DFT results

crystal & space group & case & theory & remark & result & experiment \\
\hline
MnNiCa$_{3}$O$_{6}$ & R$\bar{3}$c, rhombohedral & -1.2% (11$\bar{2}$0) biaxial strain & r2SCAN & not the ground state & maximum spin magnetic moment on a single atom 2.743 Bohr magnetons; median of the energy distribution of optical transitions 6.989 eV; strain energy E$_{s}$ 3.278 meV/atom; average in-plane stress (tensile positive) -3.617 GPa & unstrained MnNiCa3O6 (R-3c): ordered moment 2.2 μB (for Mn, neutron powder diffraction) \\
MnSrCl$_{4}$ & P2/m, monoclinic & spiral magnetic structure, 120° turn angle & rev-vdW-DF2 & - & maximum spin magnetic moment on a single atom 4.444 Bohr magnetons; energy relative to the ferromagnetically initialized state -1.071 meV per Mn atom & - \\
MnGe3Te4 & R-3m & - & r2SCAN & - & maximum spin magnetic moment on a single atom 4.364 Bohr magnetons & - \\
UNaK$_{2}$I$_{6}$ & Fm$\bar{3}$m, cubic & - & PBEsol & - & maximum spin magnetic moment on a single atom 2.771 Bohr magnetons & - \\
MnCs$_{2}$F$_{6}$ & P$\bar{3}$m1, trigonal & - & TASK & - & maximum spin magnetic moment on a single atom 2.976 Bohr magnetons & - \\
OsK$_{3}$S$_{4}$ & I4/mmm, tetragonal & keeping the Rb$_{3}$OsS$_{4}$ lattice & HSE06 & - & maximum spin magnetic moment on a single atom 0.852 Bohr magnetons & - \\
VHf$_{2}$Se$_{4}$Te$_{2}$ & C2/m, monoclinic & - & HSE06+D3(BJ) & - & maximum spin magnetic moment on a single atom 1.833 Bohr magnetons & - \\
V$_{2}$MgO$_{5}$ & Cmcm, orthorhombic & - & r2SCAN & - & maximum spin magnetic moment on a single atom 1.024 Bohr magnetons & - \\